compound; space group; method; remark; formation energy from the elements [eV per atom]; expt.
MgMnIn4S8 (magnesium manganese indium sulfide); R3m, No. 160; SCAN+rVV10; doubtful: it includes the strain energy of another functional's geometry; -0.96; -
ordered Sr1.5Ca0.5Cd2P3; Cm, No. 8; PET-OMAD-S (machine-learned potential); -; -0.74; -
NiPt3Cu12; Im-3m; PET-OMat-S (machine-learned potential); -; -0.10; -
Ca-Au-Zn compound Ca5AuZn4; P4/mmm, No. 123; r²SCAN; -; -0.34; -
Ga6PNAs3Sb; Pm, No. 6; r²SCAN; -; -0.31; -
Hf2PtSe3Te3; Cm, No. 8; vdW-DF2; doubtful: it includes the strain energy of another functional's geometry; -0.71; -
ScTi4In5; P4/mmm; r²SCAN; -; -0.31; -
YNi2Al2; I4/mmm; PET-OMat-S (machine-learned potential); -; -0.59; -
ZnCd3Hg2O6 (zinc cadmium mercury oxide); Cm, No. 8; GGA-PBEsol; -; -0.87; -
Sc-Ni-Zn compound Sc5Ni4Zn; P4/mmm, No. 123; HSE06; doubtful: it includes the strain energy of another functional's geometry; -0.48; -
V-Mo compound V3Mo2; R-3m, No. 166; r2SCAN+SOC; -; -0.12; -
Ga3Al3P2As4; Pm, No. 6; vdW-DF3-opt1; doubtful: it includes the strain energy of another functional's geometry; -0.45; -
BaHAt; P4/nmm, No. 129; GGA-PBEsol; -; -1.25; -
InPS3Se; P1; rSCAN; doubtful: it includes the strain energy of another functional's geometry; -0.46; -
ordered K0.75Rb0.25LiTe; I4mm, No. 107; r²SCAN; -; -1.26; -
ScSbO4; P21/c, No. 14; SCAN+rVV10; doubtful: it includes the strain energy of another functional's geometry; -2.66; -
strontium gallate; Fd-3m, No. 227; HSE06; -; -2.09; -
BaAg2SiSTe3; P1, No. 1; r²SCAN; -; -0.73; -
K2MgZrSe3S; Pm; PET-MAD-S 1.6 (machine-learned potential); -; -1.62; -
In-Au-Ni-Sn compound InAuNiSn; C2/m, No. 12; r2SCAN+rVV10; -; -0.22; -
Zr-Au-In compound ZrAuIn; P63/mmc, No. 194; GGA-PBEsol; -; -0.48; -
Ta2NbW13; Amm2; r²SCAN; -; -0.06; -
ScAu3; Pmmn; LDA; doubtful: it includes the strain energy of another functional's geometry; -0.71; -
Sr6IrRhC6P4N2; Pm, No. 6; GGA-PBEsol; -; -0.34; -
strontium hafnate; Ima2, No. 46; LDA; doubtful: it includes the strain energy of another functional's geometry; -3.61; SrHfO3 (Pnma): formation enthalpy = -1784 kJ/mol (298 K, Kubaschewski's thermochemical tables)
Cu3AuInSb (copper gold indium antimonide); R3m, No. 160; LDA; doubtful: it includes the strain energy of another functional's geometry; 0.07; -
Pd3AuBi6Sb2 (palladium gold bismuth antimonide); R-3, No. 148; MS-B86bl; doubtful: it includes the strain energy of another functional's geometry; -0.22; -
Mo7W2Ir3Pt3Al9; P1, No. 1; HSE06; -; -0.25; -
Hf4Pt2NiPdGe4; Cm, No. 8; HSE06; -; -1.01; -
PtPd2Cu; Cmcm; r2SCAN+rVV10; doubtful: it includes the strain energy of another functional's geometry; -0.06; -
In3GaAl3N7 (indium gallium aluminum nitride); Cm, No. 8; PET-OMAD-S (machine-learned potential); -; -0.68; -
NiAu2Zn2; C2/m; vdW-DF2; doubtful: it includes the strain energy of another functional's geometry; 0.03; -